MS2 predicts that berndtite (SnS2) (#164) has an a of 3.680 angstrom and a length of lattice vector c of 6.493 angstrom. In the lab, it shows a = 3.65, c = 5.9 Å (1T layered).
r2SCANh gives perovskite YTiO3 (Pnma) an a of 5.707 angstrom, a lattice parameter b of 7.579 angstrom and a length of lattice vector c of 5.310 angstrom. In experiments on YTiO3 (Pnma), a = 5.689, b = 7.609, c = 5.335 Å (293 K, diffraction, on the paper's own axes).